## Na4MgSi2Se6 (C2)
HSE06 hybrid DFT results
lattice constant a: 7.660 Å
cell parameter along the b axis: 11.85 Å
unit-cell parameter c: 7.069 Å
density ρ: 3.491 g/cm3
mean nearest-neighbour distance: 2.523 Å
angle between the a and c axes of the conventional cell: 106.7 °
experiment: density = 3.506 g/cm³ (monoclinic, from X-ray cell)

## CsNpCuS3 (Cmcm), +2% axial strain in the [010] direction
DFT (PBEsol) results
lattice constant a: 3.909 Å
cell parameter along the b axis: 15.41 Å
unit-cell parameter c: 10.05 Å
density ρ: 5.811 g/cm3
mean nearest-neighbour distance: 2.552 Å
minimum first-shell distance around S: 2.274 Å
experiment: CsNpCuS3 (Cmcm): a = 3.964, b = 15.162, c = 10.203 Å (100 K, diffraction, on the paper's own axes)

## ordered RuAs1.5P0.5 (Pm), (001) biaxial strain, ε = -2.4%
HSE06 hybrid DFT results
lattice constant a: 5.198 Å
cell parameter along the b axis: 2.867 Å
unit-cell parameter c: 6.159 Å
density ρ: 8.285 g/cm3
mean nearest-neighbour distance: 2.356 Å
minimum first-shell distance around As: 2.361 Å

## NbPt3 (I4/mmm), (001) biaxial strain, ε = +2.4%
r2SCAN meta-GGA results
lattice constant a: 4.035 Å
unit-cell parameter c: 7.853 Å
density ρ: 17.61 g/cm3
mean nearest-neighbour distance: 2.815 Å
minimum first-shell distance around Pt: 2.815 Å
longest Pt bond length in the first coordination shell: 2.853 Å

## MnC4N6 (P42/mnm)
DFT (PBEsol) results
remark: not the ground state
lattice constant a: 6.889 Å
unit-cell parameter c: 7.517 Å
density ρ: 1.741 g/cm3
mean nearest-neighbour distance: 1.284 Å

## indium oxide (C2/m), external pressure of 15 GPa
r2SCAN meta-GGA results
lattice constant a: 13.29 Å
cell parameter along the b axis: 3.237 Å
unit-cell parameter c: 8.138 Å
density ρ: 8.045 g/cm3
mean nearest-neighbour distance: 2.098 Å
minimum first-shell distance around O: 2.031 Å
experiment: In2O3 (D5_3, Ia-3) at ambient pressure: density = 7.179 g/cm³

## C20H12N4NiS8 (P-1), external pressure of 4 GPa
rVV10 results
lattice constant a: 5.504 Å
cell parameter along the b axis: 7.075 Å
unit-cell parameter c: 12.78 Å
density ρ: 2.169 g/cm3
mean nearest-neighbour distance: 1.305 Å
minimum first-shell distance around C: 1.089 Å

## fergusonite yttrium niobate (C2/c)
r2SCAN meta-GGA results
lattice constant a: 7.079 Å
cell parameter along the b axis: 10.98 Å
unit-cell parameter c: 5.092 Å
density ρ: 5.527 g/cm3
mean nearest-neighbour distance: 1.953 Å
angle between the a and c axes of the conventional cell: 131.7 °
experiment: a = 7.645, b = 10.999, c = 5.317 Å (structure refinement by Weitzel & Schröcke, on the paper's own axes), density = 5.52 g/cm³

## thortveitite-type indium disilicate
HSE06 hybrid DFT results
lattice constant a: 6.638 Å
cell parameter along the b axis: 8.652 Å
unit-cell parameter c: 4.718 Å
density ρ: 5.002 g/cm3
mean nearest-neighbour distance: 1.715 Å
angle between the a and c axes of the conventional cell: 102.9 °
experiment: a = 6.626, b = 8.604, c = 4.707 Å (single crystal, 300 K, single-crystal X-ray diffraction, on the paper's own axes), density = 5112 kg/m³

## W4Ni (I4/m), (001) biaxial strain, ε = -2%
r2SCAN meta-GGA results
lattice constant a: 6.709 Å
unit-cell parameter c: 3.298 Å
density ρ: 17.77 g/cm3
mean nearest-neighbour distance: 2.656 Å
minimum first-shell distance around Ni: 2.674 Å
longest Ni bond length in the first coordination shell: 2.674 Å

## Sr2Rh4CuSb3 (P-4m2)
r2SCAN meta-GGA results
lattice constant a: 4.414 Å
unit-cell parameter c: 10.75 Å
density ρ: 8.053 g/cm3
mean nearest-neighbour distance: 2.750 Å

## 9R-BaRuO3 (R-3m), -0.75% uniaxial strain along [1-100]
r2SCAN meta-GGA results
lattice constant a: 5.726 Å
unit-cell parameter c: 21.61 Å
density ρ: 6.942 g/cm3
mean nearest-neighbour distance: 2.164 Å
minimum first-shell distance around O: 1.967 Å
longest O bond length in the first coordination shell: 2.007 Å
experiment: unstrained BaRuO3 (9R, R-3m): a = 5.75, c = 21.6 Å (ceramic)